First-principles data

PbHfSi2O8 (Imm2) by BLYP => hole conductivity effective mass (directional harmonic mean) 1.771 m_e
Hf1 O6 Sr2 Zr1 (Amm2) by MACE-MPA-0 (machine-learned potential) => softest optical mode frequency at q = 0 (negative if unstable) 18.60 1/cm
Mo3 S8 Ta1 (Pmm2) by r2SCAN+D3(BJ) => average volume per atom 18.2 Å^3/atom
Ag1 Al1 Co1 Pt1 (F-43m) by DFT-PBEsol => average v$_F$ 3.228 10⁵ m/s, spin polarization P close to the Fermi level -45.10 %
Ba2 O6 Sn1 Ti1 (Pmm2), ε$_{biax}$ = -1% in the (001) plane by CHGNet 0.3.0+D3(BJ) (machine-learned potential) => average volume per atom 13.6 Å^3/atom
As1 B2 Sb1 (R3m), uniaxial [0001] strain of +2% by MACE-MPA-0+D3(BJ) (machine-learned potential) => average volume per atom 15.9 Å^3/atom
Co1 Pd6 Pt1 (R-3m) by EAM (force field) (remark: without LO-TO splitting) => top zone-centre optical mode 195 1/cm
α-LiH$_2$N by HSE06@PBE => computed direct gap E$_g$,dir 4.994 eV
CsCl-type RbI (Pm-3m) by HSE06@PBE => computed direct gap E$_g$,dir 4.759 eV [measured: RbI (rocksalt, Fm-3m): band gap = 6.0 eV (80 K, direct, Γ15(3/2)-Γ1 interband threshold, optical absorption)]
Zn2Ni3O5 (R-3m), no spin by DFT-PBE => average volume per atom 9.5 Å^3/atom
O9 Ta2 Zn4 (P-3c1) by DFT (LDA) => electron band mass 0.51 m_e
Lu2GdFe7Si2 (P63/mmc) by PBE+U => enthalpy of formation -0.37 eV atom⁻¹
NbSTe (R3m), on the lattice of ReSTe by r2SCAN+rVV10 => density of states within about 0.2 eV of the Fermi energy 1.604 states/eV per atom, average v$_F$ 1.455 10⁵ m/s
I2 S1 Sb2 Se1, sheet, in-plane strain: +1.5%, biaxial by PBE+D3(BJ) => average nearest-neighbour interatomic distance 2.750 angstrom, separation of the outermost nuclei along the surface normal 11.11 angstrom, smallest first-neighbour distance of selenium 2.636 angstrom, maximum first-shell bond length around selenium 2.823 angstrom
Cd1 Cl2, sheet, uniaxial strain of +2% in the sheet plane, transverse to the shortest primitive vector by DFT (LDA) => ionisation energy 8.14 eV
Co1 Fe1 Ni1 Pt1 (Pmmm) by SevenNet-l3i5 (machine-learned potential) => G$_{Hill}$ 80.34 GPa, isotropic Young's modulus in the Voigt–Reuss–Hill (VRH) scheme 212.9 GPa
Hf1 Mg2 O6 Pb1 (Amm2) by DFT (LDA) => enthalpy of formation -2.35 eV atom⁻¹
S5 Se1 Sn3 (Cm), shear strain of +0.75% between the [100] and [010] directions by PET-OMat-S+D3(BJ) (machine-learned potential) => elastic strain energy 0.077 meV atom⁻¹, τ 0.130 GPa
rutile SnO$_2$, +1.5% strain along the [100] axis, no transverse cell relaxation by DFT-PBE => elastic strain energy 1.581 meV atom⁻¹, uniaxial tensile stress (negative in compression) 2.614 GPa
Ag2 Hg1 Sr1 (Cmcm), uniaxial [001] strain of +2.4% by DFT-PBE => average volume per atom 25.5 Å^3/atom
Hf3ZrSe8, sheet, +0.75% biaxial strain in its plane by PBE0@PBE => computed direct gap E$_g$,dir 2.177 eV
Cd1 S3 Se3 Zn5 (Cm), ε$_{biax}$ = -1.5% in the (100) plane by Stillinger-Weber (force field) => average volume per atom 21.8 Å^3/atom
AlB2-type TiB2 (P6/mmm) by DFT-PBEsol => average volume per atom 8.4 Å^3/atom [measured: volume = 8.55 Å³/atom (diffraction)]
O6 Sn1 Ti2 (C222) by GW (G₀W₀@PBE) => computed direct gap E$_g$,dir 5.546 eV